First-principles data

## orthorhombic As1 Ga1 In1 Sb1 [Pmm2]
PET-OMat-S (machine-learned potential) results
compression modulus: 45 GPa

## ScInGa2S6 [R3]
DFT (PBEsol) results
hole conductivity effective mass (directional harmonic mean): 0.847 m_0

## NiSbS [P213], +1.6% biaxial strain in the (001) plane
MACE-MPA-0 (machine-learned potential) results
volume per atom: 18.0 Å3/atom
experiment: unstrained NiSbS (P213): volume = 16.95 Å³/atom (diffraction)

## orthorhombic Ba1 Ca1 O1 S1 [Cmcm]
MACE-MPA-0 (machine-learned potential) results
lowest zone-centre optic mode frequency (negative when imaginary): -85.07 cm-1

## beta-MoGe2 [I4/mmm], +1% biaxial strain in the (001) plane
DFT (PBEsol) results
remark: without LO-TO splitting
highest-frequency Γ mode without LO–TO splitting: 268 cm-1

## Zn3SiO5 [R3m]
HSE06@PBE results
calculated smallest direct gap: 2.979 eV

## rock-salt SnP [Fm-3m]
PW91 results
DOS near E_F (about ±0.2 eV): 0.342 states/eV per atom
average v_F: 13.14 10⁵ m/s

## cubic N1 Ta1 [Fm-3m], lattice parameters set to ZrN values
PET-OMat-S (machine-learned potential) results
compression modulus: 214 GPa
experiment: unstrained N1 Ta1 (phase not stated): bulk modulus = 288 GPa